Task: estimate the PW91 result for C15 ScAl2 (Fd-3m).
Answer: formation energy per atom -0.5 eV/atom
When it is measured, the formation enthalpy is -141.6 kJ/mol (reaction calorimetry).

Task: estimate the GGA-PBEsol result for zeta-diniobium pentoxide (+0.8% [010] uniaxial strain).
Answer: cell parameter a 12.76 Å, length of lattice vector b 4.925 Å, c lattice constant 5.537 Å, calculated density 5.234 g/cc, mean distance to the closest neighbouring atom 1.861 Å and min. O–1NN distance 1.803 Å
In the lab, Nb2O5 (C2/c) shows a = 12.73 Å (crystal structure determination, on the paper's own axes). In the lab, unstrained Nb2O5 (B, C2/c) shows a density of 5.29 g/cm³ (X-ray).

Q: What does GGA-PBE give for Cd$_{2}$MgS$_{3}$ (P6$_{3}$mc) (-1% (10$\bar{1}$0) biaxial strain)?
A: The hole effective mass (harmonic mean over directions) is 0.469 m0, the energy relative to the unstrained structure is 1.392 meV atom⁻¹ and the avg. in-plane stress (+ = tension) is -0.776 GPa.

Q: What does r2SCAN+D3(BJ) give for ordered SnS$_{1.5}$Se$_{0.5}$ (Cm) (under an applied pressure of 1.5 GPa)?
A: The atomic volume is 23 Å³ per atom.

Q: What does CHGNet 0.3.0 (machine-learned potential) give for LiO$_{4}$V$_{2}$ spinel (-0.75% (001) biaxial strain)?
A: The energy relative to the unstrained structure is 0.023 meV atom⁻¹ and the avg. in-plane stress (+ = tension) is -0.085 GPa.

Q: What does GGA-PBE give for O$_{6}$Si$_{2}$Ti (C2) (lattice fixed to that of Si$_{2}$GeO$_{6}$)?
A: The mean distance to the closest neighbouring atom is 1.649 Å.

Task: estimate the SevenNet-0 (machine-learned potential) result for HfN$_{2}$Ta (P$\bar{6}$m2) (under an applied pressure of 8 GPa).
Answer: atomic volume 11 Å³ per atom

Task: estimate the AM05 result for IrLa$_{2}$Pb$_{4}$Pd$_{3}$ (P4mm) (remark: doubtful: it includes the strain energy of another functional's geometry).
Answer: formation energy per atom -0.4 eV/atom